## argyrodite-type Ag₈SiS₆ in Pna2₁
LAK results
volume: 21.6 Å³ per atom
experiment: volume 19.59 Å³/atom (diffraction)

## chalcopyrite silver gallium telluride
PBEsol results
remark: without LO-TO splitting
top optical phonon: 200 cm⁻¹

## La2Zr2O7 in Fd-3m
r²SCAN+D4 results
volume: 14.3 Å³ per atom
experiment: volume 14.26 Å³/atom (diffraction)

## α-SnS in Pnma
HSEsol results
lattice constant a: 11.064 Å
lattice constant b: 3.941 Å
lattice constant c: 4.356 Å
experiment: a = 11.19, b = 3.98, c = 4.33 Å (295 K, synchrotron powder XRD, on the paper's own axes)

## gold(I) iodide (AuI) in P4₂/ncm
PBE+D3 results
volume: 31.4 Å³ per atom
experiment: volume 32.48 Å³/atom (diffraction)

## kyawthuite (bismuth antimonate)
r²SCAN0 results
remark: of the electrons alone, at long wavelengths
refractive index: 2.09
birefringence: 0.0961

## sodium iodide (NaI) in Fm3̄m, structure relaxed with r2SCAN+rVV10
RPA results
remark: on PBEsol's orbitals, and not r²SCAN's
bulk modulus: 17 GPa
experiment: bulk modulus 16.1 GPa (295 K, average of room-temperature measurements in Landolt-Börnstein)

## olivine-type cadmium orthogermanate
HSE06+D3 results
theoretical least direct gap: 2.90 eV

## CrF3 in R-3c
HSE06+D3 results
remark: D3 may have made this false
energy of formation: -3.07 eV per atom
experiment: formation enthalpy -1110 kJ/mol (298 K)

## cubic Laves phase Ru₂La
vdW-DF2 results
energy of formation: -0.22 eV per atom

## α-IrV
PBEsol results
lattice constant a: 5.764 Å
lattice constant b: 6.671 Å
lattice constant c: 2.780 Å
experiment: a = 5.791, b = 6.756, c = 2.796 Å (diffraction, on the paper's own axes)

## wurtzite GaN in P63mc
revPBE results
elastic constant C33: 342 GPa
elastic constant C44: 87.6 GPa
elastic constant C66: 103 GPa
experiment: C33 398 GPa (wurtzite), C44 105 GPa (298 K), C66 123 GPa (wurtzite, single crystal, bulk)

## titanium aluminum carbide 312 (Ti₃AlC₂) in P6₃/mmc
PBE+D3 results
remark: the same as without the splitting, since it is a metal in PBE+D3
highest phonon at Γ with LO-TO splitting: 677 cm⁻¹

## Zn₂MoO₇Se in P2₁
r²SCAN0 results
theoretical least direct gap: 6.49 eV

## perovskite BaZrS3 in Pnma
HSE06 results
energy of formation: -2.04 eV per atom

## CrB-type niobium monoboride in Cmcm
BEEF-vdW results
lattice constant a: 3.306 Å
lattice constant b: 8.758 Å
lattice constant c: 3.171 Å
experiment: a = 3.297, b = 8.722, c = 3.165 Å (on the paper's own axes)

## bcc Fe in Im-3m
r²SCAN+rVV10 results
lattice constant a: 2.857 Å
experiment: a = 2.866 Å (bcc, ferrite phase in carbon steel)

## iron digermanide (FeGe₂) in I4/mcm
r²SCAN+D3 results
lattice constant a: 5.868 Å
lattice constant c: 4.879 Å
experiment: a = 5.9, c = 4.94 Å (tetragonal)

## zinc-blende AlAs in F-43m
RPBE results
static permittivity: 11.5
experiment: static permittivity 10.1 (zincblende, 300 K)

## α-diantimony tetroxide
vdW-DF3-opt2 results
energy of formation: -1.48 eV per atom
experiment: formation enthalpy -907.5 kJ/mol for Sb2O4, or -1.568 eV/atom (cervantite, 298.15 K)

## V5Ge3 in I4/mcm
revTPSS results
energy of formation: -0.49 eV per atom
experiment: formation enthalpy -331.8 kJ/mol, or -0.4299 eV/atom (tetragonal, 298 K)

## cubic STO
revPBE+D3 results
bulk modulus: 174 GPa
experiment: bulk modulus 183 GPa (cubic, polycrystal, 293 K, isotropic average from single-crystal data)

## rock-salt europium(II) sulfide in Fm3̄m
HSE06+D3 results
TO phonon at Γ: 190 cm⁻¹
experiment: zone-centre TO phonon 186.5 cm⁻¹ (cubic, 2 K, IR measurement)

## tetragonal tungsten disilicide
rVV10 results
energy of formation: -0.19 eV per atom
experiment: formation enthalpy -0.317 eV/atom

## NaCl-type lanthanum monosulfide
PBE0 results
lattice constant a: 5.859 Å
experiment: a = 5.788 Å (diffraction)

## wolframite-type manganese molybdate in P2/c
B3LYP results
electronic permittivity: 5.36

## rock-salt RbI in Fm-3m
revPBE results
remark: without LO-TO splitting
top optical phonon: 53 cm⁻¹
experiment: RbI (Fm-3m): highest zone-centre phonon 76 cm⁻¹ (film, far-infrared transmission)

## Cu2CoSnS4 in I-42m
LAK results
remark: in its own antiferromagnetic order
net moment: 0.00 μB per atom

## AlN in F-43m
PET-OMat, harmonic, on a structure that the potential relaxed and DFT didn't results
remark: without LO-TO splitting
top optical phonon: 635 cm⁻¹
experiment: AlN (F-43m): highest zone-centre phonon 646 cm⁻¹ (film, infrared spectroscopic ellipsometry)

## francisite (BiCu₃O₈Se₂Cl)
r²SCAN+D4 results
spin moment of Cu: 0.68 μB

## gamma-lithium aluminum oxide
rVV10 results
lattice constant a: 5.213 Å
lattice constant c: 6.288 Å
experiment: a = 5.159, c = 6.27 Å (345 K, diffraction)

## GdAlO3 perovskite in Pnma
vdW-DF3-opt2 results
spin moment of Gd: 6.80 μB
experiment: ordered moment 6.1 μB (for Gd, below 0.83 of the Néel temperature, neutron diffraction)